Computed values

| compound | symmetry | system | lab value | functional | remark | result |
|---|---|---|---|---|---|---|
| Al2PrSi2(0001) surface | P-3m1, no. 164 | - | - | DFT-PBEsol | - | vacuum work function 4.35 eV |
| CuAsSe(100) surface | Pbcn, no. 60 | - | - | DFT-r2SCAN | - | γ_surf 0.35 J/m^2 |
| ZnMg2S3 | Cmc21, no. 36 | - | - | DFT-HSE06 | - | calculated energy band gap 4.21 eV |
| Hg2CdSe3 | Cc | - | - | r2SCAN+rVV10 | - | calculated energy band gap 0.00 eV |
| CuRhHf4 | Cmmm, no. 65 | - | - | r2SCAN+rVV10 | - | enthalpy of formation -0.39 eV per atom |
| HfY3Sb5 | P63/mcm, no. 193 | - | - | r2SCAN+rVV10 | - | calculated energy band gap 0.00 eV |
| Hf2Y2N3(31-1) surface | C2/m, no. 12 | - | - | the study of adsorption in HSE06 (starting from r2SCAN's structures) | - | O adsorption energy (HSE06) -2.693 eV |
| 1T-iridium ditelluride | - | - | IrTe2 (C2): volume = 23.77 Å³/atom (100 K, diffraction) | vdW-DF-cx | - | volume 24.0 Å^3/atom |
| CoThBC(112) surface | P4/nmm, no. 129 | no spin | - | DFT-r2SCAN | - | vacuum work function 2.88 eV |
| Ga16Ni7Ti6(111) surface | Fm-3m, no. 225 | no spin | - | DFT-r2SCAN | - | γ_surf 1.47 J/m^2 |
| Bi32Ca15GeO64 | C2/m, no. 12 | - | - | r2SCAN+rVV10 | - | volumetric mass density 7.37 g/cc; formation energy with respect to competing phases 55 meV/atom; atomization energy per atom 4.53 eV per atom |
| Cu3Ag3P2S8 | P1, no. 1 | Cu_{i} | - | r2SCAN, against HSE06's band edges | - | donor level below the CBM 0.66 eV; defect acceptor level above the valence band edge 1.68 eV; depth ΔE of the deepest defect level from the closer of E_c and E_v 0.66 eV |
| Sc2InSe | P63/mmc | (10-10) surface | - | RPBE | on (10−10), next to Sc | DFT-RPBE NH3 dissociation barrier starting from the gas-phase molecule 0.26 eV; dissociation barrier of adsorbed NH3 (RPBE) 0.99 eV; NH3 dissociation TS energy (RPBE) 0.262 eV |
| Al2Ga2La(110) surface | I4/mmm, no. 139 | - | - | DFT-r2SCAN | - | vacuum work function 3.80 eV |
| Y2Ti2O5S2 | I4/mmm | - | band gap = 1.9 eV (Ruddlesden-Popper type layered perovskite, tetragonal, powder, UV-vis diffuse reflectance spectroscopy), band gap = 1.9 eV | DFT-HSE06 | - | calculated minimum direct energy gap 1.96 eV; calculated energy gap including spin-orbit interaction 1.91 eV |
| NbPrSrBaO6 | P-1, no. 2 | - | - | r2SCAN+rVV10 | - | elongation of the Wulff shape 1.03; particle flatness (Wulff model) 1.05; Wulff area ratio A_{hkl}/A_total for the dominant form 14 %; weighted surface energy of the Wulff shape 1.15 J/m^2; 5 nm particle formation energy -3.169 eV per atom; sphericity Ψ of the equilibrium particle shape 0.93 |
| PrLuO3 | Pnma | - | - | DFT-r2SCAN | 4f moments left out | net magnetization 0.00 Bohr magnetons per atom |
| PdTiZr(013) surface | Amm2, no. 38 | - | - | DFT-r2SCAN | - | γ_surf 1.78 J/m^2 |
| molybdenum dinitride | P-6m2, no. 187 | N_{i} | - | DFT-r2SCAN | - | N binding energy (one added atom) -6.15 eV; volume change on inserting one N atom 10.0 Å^3; M_tot(host cell + one N atom) − M_tot(host cell) 1 μ_B |
| Y16Mo15SbO48 | P-1 | - | - | r2SCAN+U | - | volume 12.5 Å^3/atom |
| calcium zirconium borate | R-3, no. 148 | - | - | DFT-HSE06 | - | calculated minimum direct energy gap 6.31 eV |
| Er(OH)Se | P21/m | (001) surface | - | r2SCAN+rVV10 | about 0.7 eV more on a face of like energy; 4f levels left out | electron affinity E_ea calculated with a semilocal XC functional 2.08 eV; semilocal IP 4.60 eV |
| germanium(IV) selenide | Fdd2, no. 43 | - | GeSe2 (layered, α-GeS2 type, P21/c): density = 4.39 g/cm³; GeSe2 (phase not stated): cohesive energy = 3.14 eV per atom (heats of formation) | r2SCAN+rVV10 | - | volumetric mass density 4.38 g/cc; formation energy with respect to competing phases 11 meV/atom; atomization energy per atom 3.44 eV per atom |
| FeKP | P4/nmm, no. 129 | - | - | r2SCAN+rVV10 | - | interlayer sliding barrier 0.69 meV/Å^2; barrier height for layer gliding (at the higher-barrier gap where there are two) 0.69 meV/Å^2 |
| RhSr2Li | R3m, no. 160 | - | - | r2SCAN+rVV10 | - | volumetric mass density 3.81 g/cc; formation energy with respect to competing phases 30 meV/atom; atomization energy per atom 2.94 eV per atom; electronic density of states at the Fermi level N(E_F) 0.28 per eV per atom |
| Mn7As10O18Cl8 | P-1, no. 2 | - | - | r2SCAN+U+rVV10 | - | interlayer sliding barrier 4.55 meV/Å^2 |
| Ti2MnSr3O9 | P-3m1, no. 164 | - | - | DFT-HSE06 | - | calculated energy band gap 3.38 eV |
| MgCd3O4 | P-43m | interstitial S | - | the study of a defect (r2SCAN, against HSE06's band edges) | - | mid-gap defect formation energy in the most favourable chemical-potential limit 1.32 eV; interstitial formation energy at mid-gap (elemental reference) 0.29 eV |
| Zn6MnLi | P4/mmm, no. 123 | - | - | DFT-r2SCAN | - | volumetric mass density 6.77 g/cc; formation energy with respect to competing phases 28 meV/atom; atomization energy per atom 1.81 eV per atom; electronic density of states at the Fermi level N(E_F) 0.32 per eV per atom |
| Rb3YF6 | I4/mmm | - | - | DFT-r2SCAN | - | net magnetization 0.00 Bohr magnetons per atom |
| AgCuAl2Te4 | I-4 | - | - | r2SCAN, without spin-orbit coupling, over all directions | - | electron band mass 0.16 m₀ |
| Sc2S5O13 | P-1, no. 2 | - | - | DFT-HSE06 | - | calculated minimum direct energy gap 3.34 eV |